Simulation summary

formula	space group	case	experiment	method	result
SnGe2Si3N8	Pm	at 15 GPa	-	r²SCAN	lattice constant a 7.524 Å; lattice parameter b 2.981 Å; unit cell dimension c 7.715 Å; ρ 4.968 g cm⁻³; mean nearest-neighbor separation 1.748 Å; shortest Si nearest-neighbour distance 1.703 Å
La2 O2 Te1	I4/mmm	-	a = 4.119, c = 13.085 Å (powder X-ray diffraction)	GGA-PBE	lattice constant a 4.136 Å; unit cell dimension c 13.20 Å; ρ 6.436 g cm⁻³; mean nearest-neighbor separation 2.632 Å
calcite-type AlBO3	R-3c	-	a = 4.464, c = 13.745 Å (diffraction)	GGA-PBE	lattice constant a 4.505 Å; unit cell dimension c 13.92 Å; ρ 3.493 g cm⁻³; mean nearest-neighbor separation 1.498 Å
ordered Hf0.25Zr0.25Ti0.5O2	Pmm2	at 2.5 GPa	-	GGA-PBEsol	lattice constant a 3.447 Å; lattice parameter b 3.483 Å; unit cell dimension c 10.20 Å; ρ 6.692 g cm⁻³; mean nearest-neighbor separation 1.978 Å; shortest Hf nearest-neighbour distance 2.009 Å
chalcopyrite CdGeAs2	I-42d	-0.75% equibiaxial strain in (001)	unstrained CdGeAs2 (I-42d): a = 5.943 Å, density 5.6 g/cm³ (crystalline state)	r²SCAN	lattice constant a 5.940 Å; unit cell dimension c 11.41 Å; ρ 5.527 g cm⁻³; mean nearest-neighbor separation 2.493 Å; shortest As nearest-neighbour distance 2.444 Å; longest As–neighbour distance in the first coordination sphere 2.640 Å
Cr3 N7 Zr4	C2/m	under uniaxial strain of -1% in the [100] direction	-	GGA-PBEsol	lattice constant a 9.583 Å; lattice parameter b 4.450 Å; unit cell dimension c 6.993 Å; ρ 6.964 g cm⁻³; mean nearest-neighbor separation 2.109 Å; shortest Zr nearest-neighbour distance 2.161 Å
BiNbZr2H6	Amm2	at 1.5 GPa	-	rVV10	lattice constant a 5.437 Å; lattice parameter b 3.198 Å; unit cell dimension c 13.95 Å; ρ 6.714 g cm⁻³; mean nearest-neighbor separation 1.990 Å; ⟨dNN⟩ (Bi site, 6-fold coordination) 2.801 Å
SnSi3C4	P3m1	+3% biaxial strain in the (0001) plane	-	GGA-PBEsol	lattice constant a 3.295 Å; unit cell dimension c 10.46 Å; ρ 4.240 g cm⁻³; mean nearest-neighbor separation 1.920 Å; shortest Sn nearest-neighbour distance 2.086 Å; longest Sn–neighbour distance in the first coordination sphere 2.201 Å
ordered W0.25Mo0.75O3	Pm	+0.5% equibiaxial strain in (001)	-	rVV10	lattice constant a 3.926 Å; lattice parameter b 3.749 Å; unit cell dimension c 14.05 Å; ρ 5.329 g cm⁻³; mean nearest-neighbor separation 1.785 Å; shortest W nearest-neighbour distance 1.711 Å
Pt1 Re1 Se4	P2/m	-	-	rev-vdW-DF2	lattice constant a 5.373 Å; lattice parameter b 3.473 Å; unit cell dimension c 6.665 Å; ρ 9.319 g cm⁻³; mean nearest-neighbor separation 2.519 Å; lattice parameter β (conventional cell) 92.75 degrees
Rb4Au7Sn2	R-3m	-	a = 6.801, c = 29.09 Å (single crystal, single-crystal X-ray diffraction)	r²SCAN	lattice constant a 6.858 Å; unit cell dimension c 29.19 Å; ρ 8.202 g cm⁻³; mean nearest-neighbor separation 2.939 Å; shortest Rb nearest-neighbour distance 3.606 Å; longest Rb–neighbour distance in the first coordination sphere 4.469 Å
Ag2 Br1 Cl4 Cu3	R3m	-	-	GGA-PBE	lattice constant a 3.941 Å; unit cell dimension c 51.52 Å; ρ 4.515 g cm⁻³; mean nearest-neighbor separation 2.416 Å
O2 Ti1	Pnma	-1.5% equibiaxial strain in (001)	unstrained O2 Ti1 (tetragonal): density 4.25 g/cm³ (theoretical (fully dense))	GGA-PBEsol	lattice constant a 5.840 Å; lattice parameter b 3.672 Å; unit cell dimension c 9.169 Å; ρ 2.697 g cm⁻³; mean nearest-neighbor separation 1.818 Å; shortest Ti nearest-neighbour distance 1.764 Å
TiCoNiSi6	P3m1	-	-	GGA-PBEsol	lattice constant a 3.661 Å; unit cell dimension c 10.74 Å; ρ 4.447 g cm⁻³; mean nearest-neighbor separation 2.316 Å; shortest Si nearest-neighbour distance 2.250 Å; longest Si–neighbour distance in the first coordination sphere 2.852 Å
Ga1 In2 O6 Sc1	R3	+2% equibiaxial strain in (0001)	-	GGA-PBE	lattice constant a 5.515 Å; unit cell dimension c 14.13 Å; ρ 5.896 g cm⁻³; mean nearest-neighbor separation 2.091 Å; shortest In nearest-neighbour distance 2.149 Å; longest In–neighbour distance in the first coordination sphere 2.341 Å
Al1 La2 Lu1 O6	Pm	+1.6% equibiaxial strain in (001)	-	GGA-PBE	lattice constant a 5.957 Å; lattice parameter b 3.919 Å; unit cell dimension c 7.596 Å; ρ 5.746 g cm⁻³; mean nearest-neighbor separation 2.033 Å; shortest La nearest-neighbour distance 2.331 Å